Simulation summary

Formula	Symmetry	Functional	Remark	ΔE$_{f}$ [eV/atom]	observed
HfTaW2C4	Cmmm	r²SCAN	-	-0.4	-
Li2Ga	Cmcm	OFR2	-	-0.3	formation enthalpy -73.8 kJ/mol, or -0.255 eV per atom (by direct reaction calorimetry)
ordered Ga$_{0.5}$Al$_{0.5}$As$_{0.75}$Sb$_{0.25}$	Cmm2	r2SCAN+SOC	-	-0.4	-
AlAsGa$_{3}$N$_{3}$	Pm	SCAN	doubtful: it includes the strain energy of another functional's geometry	-0.5	-
AuAgSn	P4/nmm	AM05	-	-0.1	-
CuGaGe	F-43m	LDA	-	0.0	-
ordered Ta$_{0.5}$Nb$_{0.5}$Ru$_{2}$Cu	I4/mmm	GGA-PBEsol	-	-0.1	-
IrCu2	C2/m	optB88-vdW	-	0.2	-